DFT results

In the lab, GeO2 (P42/mnm) shows a volume of 9.22 Å³/atom (diffraction). According to PBE, rutile GeO2 (P42/mnm) has a volume per atom of 9.8 Å³/atom. According to PBE, a two-dimensional structure of GeSe has an E$_{vac}$ − E$_{CBM}$ of 3.38 eV. At the PBEsol level, a two-dimensional structure of Bi$_4$Sb$_2$TeS$_8$ shows an E$_{vac}$ − E$_{CBM}$ of 5.20 eV. At the AM05 level, Si$_5$C$_3$SnGe (Cm, #8) (remark: doubtful: it includes the strain energy of another functional's geometry) shows a ΔE$_f$ of 0.24 eV atom⁻¹. According to PBEsol, the (001) face of FeB-type HfSi (Pnma, #62) (10.4 Å film) has a nearest-neighbor distance averaged over all atoms of 2.548 Å, a height difference between the highest and lowest nuclei in the film of 9.456 Å and a minimum nearest-neighbour distance of 2.411 Å. At the PBEsol level, the (001) surface of karrooite (MgTi2O5) (Cmcm) (10.1 Å film) shows an E$_{vac}$ − E$_{CBM}$ of 4.04 eV. According to MACE-MPA-0 (machine-learned potential), Si8CGe7 (Amm2) has a K$_0$ of 71 GPa. At the vdW-DF-cx level, RuFe intermetallic (Pm$\bar{3}$m, #221) shows a total magnetic moment per atom of 1.46 μB/atom. According to revPBE, a (100)-oriented slab of BaAl$_4$ intermetallic (about 9 Å thick) has a density of states within about 0.2 eV of the Fermi energy of 0.504 states/eV per atom. According to PBE+D3(BJ), the (11$\bar{2}$0) face of indium gallium arsenide In$_2$GaAs$_3$ (P3m1, #156) (6.3 Å film) (remark: doubtful: it includes the strain energy of another functional's geometry) has a γ$_{surf}$ of 0.69 J m-2. According to HSE06@PBE, the strontium aluminum tantalum oxide Sr$_2$AlTaO$_6$ (P4/mcc, #124) has a computed electronic band gap of 4.62 eV. According to r2SCAN+rVV10, $\mathrm{Sb_{Te}}$ (site 4 of 7) in ordered W$_{0.25}$Mo$_{0.75}$Se$_{0.25}$Te$_{1.75}$ (P3m1, #156) (4.76% Sb) has a lattice parameter a of 3.502 Å, a lattice parameter c of 28.09 Å, a ⟨d⟩ from the doped site to its 3 NNs of 2.766 Å and a relative change in mean atomic volume of -0.534 %.